Calculated properties

Zn₂CdSTe₂ in C222, (001) biaxial strain, ε = +1%
functional: DFT (LDA)
DOS near E_F (about ±0.2 eV): 0.019 states/eV per atom
strain energy per atom: 1.238 meV per atom
⟨σ_∥⟩ (tension positive): 0.824 GPa

MoHf₇ in I4/mmm
functional: PBEsol+DMFT
largest paramagnetic-state d-shell local moment at long times: 0.125 Bohr magnetons
largest instantaneous d-shell magnetic moment: 1.751 Bohr magnetons
quasiparticle mass renormalisation: 1.014

C10Br8 in P21/c
functional: HSE06+D3
cell volume per atom: 22.9 Å³ per atom
expt.: C10Br8 (Pbcn): volume 20.44 Å³/atom (100 K, diffraction)

RhCs₃ClF₅ in Cm
functional: DFT-HSE06
theoretical VBM–CBM gap: 4.22 eV

Ga₂CuIr₄Mn in P4/mmm
functional: DFT (LDA)
remark: not the ground state
magnetic moment per atom: 0.40 Bohr magnetons per atom

magnesium nitride (Mg₃N₂) in P3̄m1, biaxially strained by +3% in the (112̄0) plane, cell otherwise fixed
functional: MACE-MPA-0 (machine-learned potential)
strain energy per atom: 15.87 meV per atom
⟨σ_∥⟩ (tension positive): 6.735 GPa

AlGa₅As₄Sb₂ in P3m1
functional: DFT-HSE06
theoretical VBM–CBM gap: 0.37 eV

copper cadmium tin selenide (Cu₂CdSnSe₄) in Pmm2
functional: revTPSS
DOS near E_F (about ±0.2 eV): 0.082 states/eV per atom

Ag₂PtMn in P4/mmm, at p = 2.5 GPa
functional: PBEsol+DMFT
theoretical VBM–CBM gap: 0.00 eV

Hf3ZrO8 in Amm2, +3% biaxial strain in the (001) plane, other dimensions held
functional: DFT-r2SCAN
remark: without LO-TO splitting
top zone-centre optical mode: 649 cm^-1

NiAs-type niobium monosulfide in P6₃/mmc
functional: LDA (VWN)
DOS near E_F (about ±0.2 eV): 0.686 states/eV per atom
Fermi-surface average of v_F: 5.065 10⁵ m/s

Y3RuSn3Ge2 in P-62m, -1.5% uniaxial strain along [1-100]
functional: DFT-HSE06
remark: doubtful
strain energy per atom: -1.794 meV per atom

TiCoRuNb in F4̄3m
functional: DFT-PBEsol
remark: not the ground state
elastic constant C12: 185.5 GPa
elastic constant C44: 78.40 GPa
maximum site-projected spin moment: 1.163 Bohr magnetons
ν_H: 0.365
longitudinal sound velocity v_l (polycrystalline): 5.885 km s⁻¹
polycrystalline transverse sound velocity: 2.716 km s⁻¹

Al₂Ni in C2/m
functional: DFT (LDA)
DOS near E_F (about ±0.2 eV): 0.407 states/eV per atom

XeF3 in P21/c
functional: HSE06+D3
theoretical VBM–CBM gap: 4.97 eV

C6H6IN in P21/m
functional: HSE06+D3
theoretical VBM–CBM gap: 4.65 eV

NbPdSi in Pnma, +1% biaxial strain in the (001) plane
functional: HSE12
cell volume per atom: 15.0 Å³ per atom

Ba₄SiGe₃N₈ in P4̄
functional: DFT-HSE06
cell volume per atom: 15.3 Å³ per atom

GaSc₃O₆ in R3
functional: DFT-r2SCAN
theoretical VBM–CBM gap: 4.88 eV

Rb2K2HgP2 in R-3m
functional: DFT-PBEsol
remark: without LO-TO splitting
top zone-centre optical mode: 326 cm^-1

FeCo4Ni8 in C2/m, at 8 GPa
functional: DFT-PBEsol
remark: doubtful: the average over energy may be far from the value at the Fermi level itself, and can even change the other way
DOS near E_F (about ±0.4 eV): 1.115 states/eV per atom

Mn₄Sb₂AsP in P3̄m1
functional: DFT-r2SCAN
K_0: 81 GPa

Sn₆Pd in P4/mmm
functional: SevenNet-l3i5 (machine-learned potential)
remark: doubtful: it relaxed to a cell whose proportions differ from the given one's by over 8%
formation energy: -0.12 eV/atom

Pb₂TiCaO₆ in P4mm
functional: WC
remark: doubtful: it includes the strain energy of another functional's geometry
formation energy: -2.04 eV/atom

BiOsSr₂O₆ in R3̄, keeping the Ba₂OsBiO₆ lattice
functional: evGW0@r2SCAN
theoretical VBM–CBM gap: 1.70 eV

MoTi₂SiGe₅ in C2
functional: optB88-vdW
remark: doubtful: it includes the strain energy of another functional's geometry
formation energy: -0.28 eV/atom

Zn₁₀PdNi in Imm2, +2.25% [010] uniaxial strain, lateral dimensions fixed
functional: PBEsol+DMFT
largest paramagnetic-state d-shell local moment at long times: 0.037 Bohr magnetons
largest instantaneous d-shell magnetic moment: 0.874 Bohr magnetons
quasiparticle mass renormalisation: 1.055

TlSrO₆I in P312, [11̄00] axis strained uniaxially by -2%
functional: PET-OMAD-S+D3(BJ) (machine-learned potential)
cell volume per atom: 15.1 Å³ per atom

Ca5B3O9F in Cm, +2.25% shear strain between [100] and [010]
functional: DFT-HSE06
theoretical VBM–CBM gap: 6.02 eV

VLiTe₂ in P6₃/mmc
functional: mTASK
theoretical direct gap E_g,dir: 0.605 eV

D024 TiPt3 in P63/mmc, +1.5% biaxial strain in the (10-10) plane
functional: DFT-r2SCAN
perpendicular strain ε_⊥ along the (101̄0) normal: -1.194 %

Sn2SSe3 in Cm, on the lattice of Ge2SSe3
functional: r2SCAN+D3(BJ)
average distance from each atom to its closest neighbor: 2.465 Å
Sn-site bond length averaged over the 4 nearest neighbours: 2.495 Å